First-principles data

HISS run on CsNiCl3-type rubidium cobalt trichloride (11-20), slab thickness = 6.9 Å finished: net spin moment = 0.60 μB/atom
HSE12s run on Bi3InSe6 (space group Cmc21), (110) surface, 8.9 Å film finished: calculated bandgap energy = 1.79 eV; vs experiment: Bi1.5In0.5Se3 (alloy, R-3m): band gap = 0.6 eV (film, optical)
r2SCAN meta-GGA run on ScTiSi, (001) film, about 7 Å thick (on the ordered crystal's own axes), with Y for the outermost Sc finished: N(E) within ~0.2 eV of E_F = 0.670 states/eV per atom
HSE06 hybrid DFT run on Al₂Cu₂Ca (space group P4/nmm, no. 129) finished: calculated bandgap energy = 0.00 eV
r2SCAN meta-GGA run on ZnCs₂Si (space group Cmcm, no. 63) (remark: doubtful) finished: electron effective mass m* = 0.49 m_0
HSE06 hybrid DFT run on Cs₂RuCl₆ (cesium hexachlororuthenate(IV)) (space group Fm-3m, no. 225), (110) surface plane, slab thickness = 14.3 Å finished: ionization energy = 6.92 eV
r2SCAN+rVV10 run on TlBr (thallium(I) bromide) (space group P6₃/mmc, no. 194), substitutional Hg impurity at the Tl site (HgTl), 1 of 18 replaced finished: substitution energy = 1.80 eV
r2SCAN meta-GGA run on Zn₂IrY₈ (110) (space group C2/m, no. 12), slab thickness = 9.6 Å finished: N(E) within ~0.2 eV of E_F = 1.090 states/eV per atom
DFT (PBEsol) run on α-PbO2-type SnO2 (space group Pbcn), Y substituting for Sn, 1 in 8 finished: total magnetic moment per cell = 1 μ_B, max. atomic spin moment m_s = 0.130 μ_B
r2SCAN meta-GGA run on Sn₃ZnPd₄La₄ (space group Pm, no. 6) finished: N(E) within ~0.4 eV of E_F = 0.563 states/eV per atom, Hill-averaged shear modulus G_H = 24.79 GPa, polycrystalline Young's modulus (Hill) = 67.14 GPa, ΔH_mix relative to LaPdZn (Pnma) and LaPdSn (Pnma) = 9.257 meV/atom, isotropic Poisson ratio (VRH) = 0.354, polycrystalline longitudinal sound velocity = 3.675 km/s
DFT-LDA run on Ni₃TlO₆ (space group C2/m, no. 12) finished: calculated bandgap energy = 0.00 eV
MACE-MPA-0 (machine-learned potential) run on NiNbSi₂ (space group P4/nmm, no. 129) finished: lowest optical-branch frequency at the BZ center (negative for an imaginary mode) = 134.7 cm-1
AM05 run on pilsenite (Bi₄Te₃) (space group R-3m, no. 166), substitutional Au impurity at the Bi site (AuBi) (6-fold site), 1 of 16 replaced finished: substitution energy = 1.03 eV
GFN1-xTB (tight binding) run on SnSi₅C₄Ge₂ (space group Pmm2, no. 25) finished: N(E) within ~0.4 eV of E_F = 0.055 states/eV per atom
mBJ run on monoclinic HfO2 (space group P21/c), Mg substituting for Hf, 12.5% Mg finished: total magnetic moment per cell = 2 μ_B, max. atomic spin moment m_s = 0.744 μ_B
HSE03 run on CuCd2GaS4 (space group Cm), (010) surface, 3.9 Å film finished: calculated bandgap energy = 2.47 eV
HSE06 hybrid DFT run on AlPt₅ (010) (space group Cmmm, no. 65), slab thickness = 11.7 Å finished: workfunction = 5.50 eV
HISS+SOC run on CaLa2ZrO6 (space group R-3), (10-10) surface, 6.9 Å film finished: ionization energy = 6.50 eV
DFT (PBEsol) run on SnAu₃Sb₂ (space group I4/mmm, no. 139), neutral vacant Au site (VAu) (next to 2 Sb and 4 Sn), 30-site supercell, all Δμ = 0 relative to the elemental phases finished: E_f = 1.00 eV
HSE06 hybrid DFT run on In₂PtHf₆ (space group P-62m, no. 189), neutral Hf-on-In antisite (HfIn), cell size N_atoms = 27 finished: N(E) within ~0.4 eV of E_F = 0.628 states/eV per atom
r2SCAN meta-GGA run on Cs2PoI6 (space group Fm-3m), Ta substituting for Po, 1 in 4 finished: substitution energy = -0.85 eV
r2SCAN+D3(BJ) run on SeS (selenium monosulfide) (space group P2₁2₁2₁, no. 19), substitutional Sb impurity at the S site (SbS) (site 2 of 2), 1 of 16 replaced finished: total magnetic moment per cell = 1 μ_B, max. atomic spin moment m_s = 0.277 μ_B
N12 run on AlAu₄ (001) (space group P2₁3, no. 198), slab thickness = 3.5 Å (remark: doubtful) finished: workfunction = 4.56 eV
mBEEF run on 6R-tantalum diselenide (space group R3m, no. 160), substitutional Y impurity at the Ta site (YTa) (site 1 of 2), 1 of 8 replaced (remark: doubtful: the cells may differ in a second way, such as a distortion that only some of them made, so their differences needn't come from the stated change) finished: N(E) within ~0.4 eV of E_F = 0.440 states/eV per atom
r2SCAN meta-GGA run on Hf₃ScN₂ (space group P-3m1, no. 164), neutral H interstitial defect (Hᵢ), 36-site supercell, all Δμ = 0 relative to the elemental phases finished: E_f = -1.17 eV
HSE06 hybrid DFT run on SrTeO₄ (strontium tellurate) (space group Pbcn, no. 60), (100) surface plane, slab thickness = 8.4 Å finished: surface energy per unit area = 0.92 J/m^2
DFT (PBEsol) run on CaYRhPd (space group F-43m), Au substituting for Pd, 1 in 8 finished: substitution energy = -0.12 eV
N12 run on Ir₅Mo (space group C2/m, no. 12) (remark: doubtful: it includes the strain energy of another functional's geometry) finished: ΔH_f = -0.19 eV per atom
DFT (PBEsol) run on Ti3Ir2Pd (space group P4/mmm), (101) surface, 11.1 Å film finished: surface energy per unit area = 2.54 J/m^2
rVV10 run on Ga₂InTeSe₂ (space group Cm, no. 8), two-dimensional (2D) nanosheet, layer count 2 finished: electron effective mass m* = 0.12 m_0
HSE06 hybrid DFT run on zircon-type scandium vanadate, substitutional Se impurity at the vanadium site (Se_V), 1 of 6 replaced finished: calculated width of the largest electronic gap close to E_F = 2.508 eV, calculated electronic gap between occupied and empty levels = 0.975 eV, total magnetic moment per cell = 1 μ_B, max. atomic spin moment m_s = 0.173 μ_B; vs experiment: undoped ScVO4 (I41/amd): optical gap = 3.49 eV (77 K, lowest band of the luminescence excitation spectrum)
SevenNet-0 (machine-learned potential) run on Co₃Ti₂Ge (space group P6₃/mmc, no. 194) finished: volume = 12.9 A^3/atom